Experiment gives TiGe2 (Fddd) a volume of 15.97 Å³/atom (diffraction). At the GGA-PBEsol level, TiGe2 (P6222) shows a volume of 15.5 Å³ per atom.

At the r²SCAN level, Pt3Ag7 (No. 12) (-0.75% (001) biaxial strain) shows a volume of 16.4 Å³ per atom.

According to GGA-PBEsol, Mo4Ir3Ni3 (No. 156) has a volume of 13.7 Å³ per atom.

According to HSE, Cu3GaTe4 (I-42m) has a volume of 26.3 Å³ per atom.